| Formula | Symmetry | System | Theory | Result | expt. |
|---|---|---|---|---|---|
| Sn₂GeZnO₄ | - | freestanding sheet | DFT (PBEsol) | lattice constant a 4.110 Å; lattice constant b 6.854 Å; mean distance to the nearest neighbour 2.007 Å; height between the outermost atoms 2.368 Å | - |
| NbReS2Se2 | P-6m2 | +3% biaxial strain in the (0001) plane | r²SCAN+D3(BJ) | lattice constant a 3.451 Å; lattice constant c 12.23 Å; density 6.602 g/cm³; mean distance to the nearest neighbour 2.514 Å; shortest distance from S to its first shell of neighbours 2.433 Å; longest distance from S to its first shell of neighbours 2.433 Å | - |
| VOF | R-3 | - | DFT (LDA) | lattice constant a 8.904 Å; lattice constant c 8.042 Å; density 4.652 g/cm³; mean distance to the nearest neighbour 1.942 Å; shortest distance from V to another atom 1.935 Å | VOF (rutile, P42/mnm): density = 4.46 g/cm³ (directly observed density) |
| BaSrO₄ | I422 | - | DFT (PBEsol) | lattice constant a 5.124 Å; lattice constant c 6.789 Å; density 5.382 g/cm³; mean distance to the nearest neighbour 1.893 Å | - |
| Zn₃In₂S₆ | P3m1 | +2.4% biaxial strain in the (0001) plane | PBE+D3(BJ) | lattice constant a 3.956 Å; lattice constant c 17.77 Å; density 4.262 g/cm³; mean distance to the nearest neighbour 2.395 Å; shortest distance from In to its first shell of neighbours 2.460 Å; longest distance from In to its first shell of neighbours 2.691 Å | unstrained Zn3In2S6 (P3m1): a = 3.87, c = 18.9 Å (diffraction); unstrained Zn3In2S6 (hexagonal): density = 4.23 g/cm³ |
| CaPbTi₂O₆ | P4mm | -1.2% uniaxial strain along [110] | DFT (PBEsol) | lattice constant a 3.828 Å; lattice constant c 8.229 Å; density 6.047 g/cm³; mean distance to the nearest neighbour 1.987 Å; shortest distance from Pb to its first shell of neighbours 2.545 Å; longest distance from Pb to its first shell of neighbours 2.754 Å | - |
| Sc₃InN₄ | C2/m | at 4.5 GPa | DFT (PBE) | lattice constant a 10.60 Å; lattice constant b 3.215 Å; lattice constant c 5.549 Å; density 5.449 g/cm³; mean distance to the nearest neighbour 2.228 Å; shortest distance from Sc to its first shell of neighbours 2.207 Å | - |
| Lu2GaScO6 | P-6m2 | - | DFT (LDA) | lattice constant a 3.447 Å; lattice constant c 11.79 Å; density 7.672 g/cm³; mean distance to the nearest neighbour 2.012 Å; shortest distance from Sc to its first shell of neighbours 1.990 Å; longest distance from Sc to its first shell of neighbours 2.050 Å | - |
| GeSi₆C₆Sn | R3m | +2% uniaxial strain along [11-20] | DFT (PBE) | lattice constant a 3.232 Å; lattice constant c 57.84 Å; density 4.065 g/cm³; mean distance to the nearest neighbour 1.945 Å; shortest distance from Si to its first shell of neighbours 1.846 Å; longest distance from Si to its first shell of neighbours 1.979 Å | - |
| PrRu₃B₂ | P6/mmm | -3% biaxial strain in the (0001) plane | DFT (PBEsol) | lattice constant a 5.313 Å; lattice constant c 3.028 Å; density 10.45 g/cm³; mean distance to the nearest neighbour 2.301 Å; shortest distance from Ru to its first shell of neighbours 2.155 Å; longest distance from Ru to its first shell of neighbours 2.155 Å | unstrained PrRu3B2 (P6/mmm): a = 5.554, c = 3.006 Å (diffraction) |
| Cd₅S₃Se₂ | R3m | - | DFT (PBE) | lattice constant a 4.269 Å; lattice constant c 52.35 Å; density 4.921 g/cm³; mean distance to the nearest neighbour 2.590 Å | - |
| AgBiSe₂ | P4/mmm | - | DFT (PBE) | lattice constant a 4.202 Å; lattice constant c 5.761 Å; density 7.751 g/cm³; mean distance to the nearest neighbour 2.880 Å | AgBiSe2 (room-temperature phase, hexagonal, P-3m1): density = 7.94 g/cm³ (298 K, X-ray) |
| SnMoS₂Se₂ | P3m1 | +0.75% biaxial strain in the (0001) plane | r²SCAN+rVV10 | lattice constant a 3.473 Å; lattice constant c 25.04 Å; density 5.545 g/cm³; mean distance to the nearest neighbour 2.566 Å; shortest distance from S to its first shell of neighbours 2.476 Å; longest distance from S to its first shell of neighbours 2.579 Å | - |
| CuPt-ordered GaAlAs₂ | - | - | DFT (r2SCAN) | lattice constant a 4.012 Å; lattice constant c 19.65 Å; density 4.485 g/cm³; mean distance to the nearest neighbour 2.455 Å; shortest distance from Ga to its first shell of neighbours 2.457 Å; longest distance from Ga to its first shell of neighbours 2.459 Å | - |
| GeSiO₄ | Cm | -1% biaxial strain in the (100) plane | DFT (PBE) | lattice constant a 9.925 Å; lattice constant b 10.41 Å; lattice constant c 5.086 Å; density 2.407 g/cm³; mean distance to the nearest neighbour 1.671 Å; shortest distance from Si to its first shell of neighbours 1.632 Å | - |
| MnFeAlSb | P2₁ | - | DFT (PBE) | lattice constant a 4.872 Å; lattice constant b 4.940 Å; lattice constant c 4.912 Å; density 7.291 g/cm³; mean distance to the nearest neighbour 2.516 Å; β of the conventional cell 90.04 ° | - |
| Pd3VCrBi4 | P63/mmc | - | DFT (PBE) | lattice constant a 8.934 Å; lattice constant c 5.583 Å | - |
| MgZnO2 | P-4m2 | -3% biaxial strain in the (001) plane | DFT (LDA) | lattice constant a 3.120 Å; lattice constant c 4.633 Å; density 4.481 g/cm³; mean distance to the nearest neighbour 1.940 Å; shortest distance from Zn to its first shell of neighbours 1.950 Å; longest distance from Zn to its first shell of neighbours 1.950 Å | - |
| alpha-SnO | P4/nmm | - | rVV10 | lattice constant a 3.890 Å; lattice constant c 4.947 Å; density 5.975 g/cm³; mean distance to the nearest neighbour 2.267 Å; shortest distance from Sn to another atom 2.267 Å | a = 3.796 Å (litharge type (B10)), density = 6.45 g/cm³ (tetragonal, 298 K) |
| monoclinic Sr₂ZnWO₆ | - | +0.75% biaxial strain in the (001) plane | DFT (PBE) | lattice constant a 5.719 Å; lattice constant b 5.720 Å; lattice constant c 9.779 Å; density 6.654 g/cm³; mean distance to the nearest neighbour 2.076 Å; shortest distance from W to its first shell of neighbours 1.935 Å | Sr2ZnWO6 (P21/c): a = 5.63, b = 5.606 Å (powder X-ray diffraction, on the paper's own axes) |
| PtPdTe₂Se₂ | P3m1 | +3% uniaxial strain along [11-20] | DFT (PBEsol) | lattice constant a 3.912 Å; lattice constant c 19.38 Å; density 9.068 g/cm³; mean distance to the nearest neighbour 2.592 Å; shortest distance from Pt to its first shell of neighbours 2.562 Å; longest distance from Pt to its first shell of neighbours 2.667 Å | - |
| RbKDy2S4 | C2/m | - | DFT (PBE) | lattice constant a 15.24 Å; lattice constant b 4.077 Å; lattice constant c 7.063 Å; density 4.427 g/cm³; mean distance to the nearest neighbour 2.895 Å; β of the conventional cell 98.83 ° | - |
| In₅Sb₄Bi | R3m | - | DFT (PBEsol) | lattice constant a 4.644 Å; lattice constant c 56.73 Å; density 5.973 g/cm³; mean distance to the nearest neighbour 2.832 Å; shortest distance from In to its first shell of neighbours 2.824 Å; longest distance from In to its first shell of neighbours 2.899 Å | - |
| ZrPt₂Se₆ | P-3m1 | +2% uniaxial strain along [1-100] | PBE+D3(BJ) | lattice constant a 3.794 Å; lattice constant c 15.79 Å; density 8.167 g/cm³; mean distance to the nearest neighbour 2.577 Å; shortest distance from Se to its first shell of neighbours 2.515 Å; longest distance from Se to its first shell of neighbours 2.709 Å | - |
| SnGeSb₄Te₈ | P2/m | -1.5% uniaxial strain along [100] | rev-vdW-DF2 | lattice constant a 7.408 Å; lattice constant b 4.341 Å; lattice constant c 14.06 Å; density 6.349 g/cm³; mean distance to the nearest neighbour 3.024 Å; shortest distance from Sb to its first shell of neighbours 3.011 Å | - |
| GaYN₂ | P3m1 | - | DFT (PBE) | lattice constant a 3.561 Å; lattice constant c 5.516 Å; density 5.116 g/cm³; mean distance to the nearest neighbour 2.044 Å | - |
| ScGaInAlO6 | Cm | -0.8% uniaxial strain along [010] | DFT (PBEsol) | lattice constant a 12.86 Å; lattice constant b 3.146 Å; lattice constant c 5.952 Å; density 4.969 g/cm³; mean distance to the nearest neighbour 1.864 Å; shortest distance from Ga to its first shell of neighbours 1.830 Å | - |
| Ga₃Al | I4/mmm | at 4 GPa | DFT (PBE) | lattice constant a 4.115 Å; lattice constant c 8.128 Å; density 5.698 g/cm³; mean distance to the nearest neighbour 2.892 Å; shortest distance from Al to its first shell of neighbours 2.892 Å; longest distance from Al to its first shell of neighbours 2.910 Å | - |
| TiNbC₂ | P4/mmm | - | DFT (PBE) | lattice constant a 3.122 Å; lattice constant c 4.408 Å; density 6.369 g/cm³; mean distance to the nearest neighbour 2.204 Å | - |
| Re3Fe3Pt2 | Amm2 | -3% uniaxial strain along [001] | DFT (PBEsol) | lattice constant a 4.252 Å; lattice constant b 5.463 Å; lattice constant c 8.967 Å; density 17.80 g/cm³; mean distance to the nearest neighbour 2.512 Å; shortest distance from Pt to its first shell of neighbours 2.556 Å | - |
| Cu2InAlSe4 | P-3m1 | - | DFT (PBE) | lattice constant a 3.952 Å; lattice constant c 14.76 Å; density 4.862 g/cm³; mean distance to the nearest neighbour 2.377 Å; shortest distance from Al to its first shell of neighbours 2.633 Å; longest distance from Al to its first shell of neighbours 2.633 Å | - |
| Ga3Al3N4P2 | Cm | -2.4% biaxial strain in the (001) plane | DFT (PBEsol) | lattice constant a 11.98 Å; lattice constant b 3.283 Å; lattice constant c 8.285 Å; density 4.318 g/cm³; mean distance to the nearest neighbour 1.979 Å; shortest distance from Al to its first shell of neighbours 1.876 Å | - |